Simulation summary

## ordered GeS0.2Se0.4Te0.4 (R-3m), P = 1 GPa
r2SCAN meta-GGA results
lattice parameter along the a axis: 4.026 Å
cell parameter along the c axis: 49.05 Å
mass density: 5.848 g/cm³
⟨dNN⟩: 2.823 Å
minimum first-shell coordination distance d_min of Ge: 2.739 Å
first-shell Ge bond distance (max.): 2.931 Å

## C14H6Br2O2 (P-1), P = 2 GPa
rVV10 results
lattice parameter along the a axis: 6.834 Å
b lattice parameter: 7.826 Å
cell parameter along the c axis: 10.97 Å
mass density: 2.422 g/cm³
⟨dNN⟩: 1.258 Å
minimum first-shell coordination distance d_min of C: 1.086 Å

## Fe4CoIn2 (R-3m), ε_[0001] = +0.75%, uniaxial
DFT (PBEsol) results
lattice parameter along the a axis: 4.199 Å
cell parameter along the c axis: 18.44 Å
mass density: 9.056 g/cm³
⟨dNN⟩: 2.455 Å
minimum first-shell coordination distance d_min of Co: 2.516 Å
first-shell Co bond distance (max.): 2.612 Å

## antiperovskite Ba3SnO
r2SCAN meta-GGA results
lattice parameter along the a axis: 5.467 Å
mass density: 5.556 g/cm³
⟨dNN⟩: 2.960 Å
minimum first-shell coordination distance d_min of O: 2.733 Å
first-shell O bond distance (max.): 2.733 Å
measured: a = 5.444 Å (single crystal, 295 K, single-crystal XRD)